Computed values

HISS predicts that ordered GaP0.5Sb0.5 [I-42d, tetragonal] has a calculated smallest direct gap of 1.960 eV.
HSE06 gives the (001) surface of K4InBr5 [I4/m] (6.5 Å film) a calculated smallest direct gap of 4.604 eV.
HSE06 predicts that Sr2SbSnP(010) surface [P21/m, monoclinic] (4.4-Å-thick slab) has a calculated smallest direct gap of 1.099 eV.
r²SCAN+D3(BJ)-ATM gives the (010) surface of MgZnTe2 [Pna21] (8.9 Å film) a calculated smallest direct gap of 2.987 eV.
vdW-DF-cx predicts that the (100) facet of SrMoO4 (strontium molybdate) [Cmcm, orthorhombic] (11.4-Å-thick slab) has a calculated smallest direct gap of 4.214 eV.
LDA predicts that KAuCl2 [C2/m] has a calculated smallest direct gap of 3.797 eV.
PBEsol predicts that the (11-20) surface of Cd2ZnSSe2 [P3m1] (6.2 Å film) has a calculated smallest direct gap of 1.707 eV.
HSE06 gives Ga2BAs3(100) surface [I-4m2, tetragonal] (3.8-Å-thick slab) a calculated smallest direct gap of 2.036 eV.
TM gives Ag2GeS3 [P21/c, monoclinic] a calculated smallest direct gap of 1.201 eV. In the lab, Ag2GeS3 (Cmc21) shows a smallest direct gap of 2.13 eV (powder, UV-vis diffuse reflectance).
HSEsol+SOC gives the (100) facet of BaAl2S4 (barium thioaluminate) [I422, tetragonal] (3.8-Å-thick slab) a calculated smallest direct gap of 3.982 eV. Experimentally, bulk BaAl2S4 (cubic, Pa-3) has a band gap of 4.1 eV.
HSE06+D3 gives a sheet of MgI2 (magnesium iodide) [R-3m, rhombohedral] (2 monolayers) a calculated smallest direct gap of 4.956 eV and a directional harmonic mean hole mass ⟨1/mh*⟩⁻¹ of 0.670 mₑ.
HSE06 predicts that the (100) surface of InGa3Al2N6 [C2] (4.8 Å film) has a calculated smallest direct gap of 2.405 eV.
HSE06 predicts that Al2AsBi(110) surface [I-42d, tetragonal] (6.4-Å-thick slab) has a calculated smallest direct gap of 0.529 eV.
PBEsol gives Ag2SnSe3(010) surface [Cmc21, orthorhombic] (7.3-Å-thick slab) a calculated smallest direct gap of 0.653 eV.
r2SCAN gives the (11-20) facet of BaNiO3 (barium nickelate) [P63mc, hexagonal] (8.4-Å-thick slab) a calculated smallest direct gap of 1.075 eV.
HSE06 predicts that KSrRhH6(110) surface [F-43m, cubic] (10.8-Å-thick slab) has a calculated smallest direct gap of 4.369 eV.
HSE06 gives RaCd2P2(11-20) surface [P-3m1, trigonal] (4.4-Å-thick slab) a calculated smallest direct gap of 1.509 eV.
HSE06 predicts that the (100) surface of Zn3Se2Te [I-4m2] (8.2 Å film) has a calculated smallest direct gap of 2.503 eV.
HISS predicts that AlBP2(100) surface [Pmn21, orthorhombic] (12.1-Å-thick slab) has a calculated smallest direct gap of 2.796 eV.
HISS gives TcP3 [Pnma, orthorhombic] a calculated smallest direct gap of 1.074 eV.
HISS gives the (11-20) surface of CdGeTeO6 [P312] (5.1 Å film) a calculated smallest direct gap of 3.986 eV.
r2SCAN predicts that TiSi2C3(100) surface [Imm2, orthorhombic] (9.4-Å-thick slab) has a calculated smallest direct gap of 1.199 eV.
MS1 predicts that SrAuP(11-20) surface [P-6m2, hexagonal] (4.3-Å-thick slab) has a calculated smallest direct gap of 0.503 eV.
mBEEF gives Ga4AlP4As(100) surface [I-4m2, tetragonal] (7.8-Å-thick slab) a calculated smallest direct gap of 2.035 eV.